hexagonal ScCrC2 [#194] was studied in MACE-MPA-0 (machine-learned potential), where its cell volume per atom equals 10.1 Å³/atom.
Within HSE06@PBE, the (0001) surface of InGaO3 [R-3] (18.8 Å film) is found to have an ionisation energy of 7.49 eV.
A substitutional Sn impurity at the In site (site 2 of 2) in triclinic CuIn2Al3O8 [#1] (1 of 4 replaced) was studied in DFT-PBE, where its DOS within ~0.4 eV of EF equals 0.051 states/eV per atom.
A neutral Nb vacancy in VNbC2 [P-6m2] (36-atom cell, from the pure elements) was studied in PET-OMat-S (machine-learned potential), where its formation energy E_f equals 4.64 eV.
tetragonal NbAs(100) surface [#109] (t_film = 6.9 Å) was studied in rev-vdW-DF2, where its theoretical bandgap energy equals 0.00 eV. Measurements on bulk NbAs (I41md) find a band gap of 0 eV (a metal, no gap).
Within DFT (LDA), a substitutional N impurity at the O site (site 1 of 8) in triclinic SiO2 [#1] (1 of 16 replaced) (remark: doubtful: it includes the strain energy of another functional's geometry) is found to have a substitutional energy of 5.20 eV.
A 2D sheet of monoclinic In6Te2Se3S [#8] (1L nanosheet) was studied in revPBE+D3(BJ), where its EA equals 4.10 eV.
Neutral Li at an interstitial site in defect chalcopyrite CdIn2Te4 (35-atom supercell, referenced to the pure elements) was studied in PBE+D3(BJ) (remark: doubtful), where its formation energy E_f equals -0.81 eV.
A neutral Nb vacancy (next to 3 C and 3 N) in hexagonal Nb3CN2 [#187] (24-atom supercell) was studied in DFT-PBE, where its DOS within ~0.4 eV of EF equals 0.327 states/eV per atom.
Within DFT-PBEsol, orthorhombic HfZr2N3(001) surface [#71] (t_film = 19.3 Å) is found to have an E_vac − EF of 2.94 eV.
Within DFT-PBE, orthorhombic Sc2GaN3(010) surface [#71] (t_film = 6.7 Å) is found to have an ionisation energy of 4.13 eV.
Within MACE-MPA-0 (machine-learned potential), NaSrP [P-62m] is found to have a formation energy from the elements of -0.81 eV per atom.
A neutral Cl vacancy (next to 1 Ge and 1 Hg) in orthorhombic Cs2HgGeCl6 [#38] (30-atom supercell) was studied in DFT-PBEsol, where its mean outward NN displacement Δr around the defect equals -0.052 Å and its greatest distance moved by any host atom equals 0.310 Å.
Within DFT-PBEsol, triclinic TaNb5O15 [#1] (remark: doubtful) is found to have an electron effective mass m* of 1.99 m_e.
Within DFT-PBE, tetragonal WMoGeSi3(110) surface [#99] (t_film = 6.9 Å) is found to have an average nearest-neighbour interatomic distance of 2.541 Å, a distance between the top and bottom atomic planes of the slab of 4.963 Å and a minimum nearest-neighbour distance of 2.493 Å.
Within DFT-PBE, fcc In(001) surface (t_film = 21.1 Å) (remark: doubtful) is found to have a DOS within ~0.2 eV of EF of 0.455 states/eV per atom.
A neutral Ni vacancy in monoclinic HfCoNiSi2 [#12] (30-atom supercell) was studied in DFT-PBEsol, where its mean outward NN displacement Δr around the defect equals -0.231 Å and its greatest distance moved by any host atom equals 0.259 Å.
Within DFT-PBEsol, rhombohedral AgAl(11-20) surface [#166] (t_film = 8.8 Å) is found to have an E_vac − EF of 4.45 eV.
A neutral Ti vacancy (next to 8 Al, 2 Ta and 2 Ti) in TiTaAl2 [C2/m] (36-atom cell, from the pure elements) was studied in PET-OMat-S (machine-learned potential), where its formation energy E_f equals 2.03 eV.
The (10-10) surface of wurtzite InSb [P63mc] (15.9 Å film) was studied in DFT-PBEsol, where its ionisation energy equals 4.52 eV. Experiment gives InSb (F-43m) an ionisation energy of 4.77 eV (photothreshold).
Within DFT-r2SCAN, a neutral Si vacancy (site 1 of 8) in trigonal GeSi2 [#156] (48-site supercell, μ_Ge at the Ge-rich limit) (remark: doubtful: it includes the strain energy of another functional's geometry) is found to have a formation energy E_f of 2.86 eV.
A sheet of PbO [Pmn21] (2 layers) was studied in HSE06@PBE, where its theoretical Eg (direct) equals 3.049 eV. Experimentally, bulk PbO (P4/nmm) has a smallest direct gap of 2.84 eV (300 K, optical absorption).
Within PET-MAD-S 1.6 (machine-learned potential), trigonal ReWMoO9 [#156] is found to have a Debye temperature from elastic constants of 596.1 K.
A neutral As vacancy in trigonal Ga3PAsSb [#156] (24-atom supercell) was studied in DFT-r2SCAN, where its theoretical ε(lowest unoccupied) − ε(highest occupied) equals 0.000 eV.
Within LAK, rhombohedral InAs [#166] ((111) biaxial strain, ε∥ = +0.8%) (remark: doubtful: the k-mesh, or the interpolation on it, may be too coarse) is found to have a DOS within ~0.4 eV of EF of 0.484 states/eV per atom.
A 2D sheet of monoclinic Hf4Se3S5 [#8] (1L nanosheet) was studied in PBE+D3(BJ), where its EA equals 5.06 eV.
Within PBE0, orthorhombic CuTaO3 [#63] is found to have a theoretical maximum gap around the Fermi energy of 3.796 eV and a theoretical ε(lowest unoccupied) − ε(highest occupied) of 3.796 eV. Measurements on CuTaO3 (R-3c) find a band gap of 2.23 eV (powder, diffuse reflectance).
A 2D sheet of 2H-NbS2 [#194] (number of layers: 2) was studied in PBE+D2, where its E_vac − EF equals 6.09 eV.
A neutral K interstitial in K5Cl4I [C2/m] (30-atom cell) was studied in PBEsol+D3(BJ) (remark: doubtful: the moment doesn't fit the electron count, so bands are partly filled on this k-mesh), where its total magnetic moment per cell equals 0.556 μB and its largest local magnetic moment (spin contribution) equals 0.006 μB.
Within DFT-PBEsol, Cs2PdF6 [Fm-3m] is found to have an electron effective mass m* of 3.14 m_e.
Br substituting for Se in Te2Se [C2] (1 in 8) was studied in DFT-PBEsol, where its substitutional energy equals 0.01 eV.
trigonal Ti3Ta3Ru4Cu2 [#164] was studied in DFT-PBE, where its DOS within ~0.4 eV of EF equals 0.621 states/eV per atom.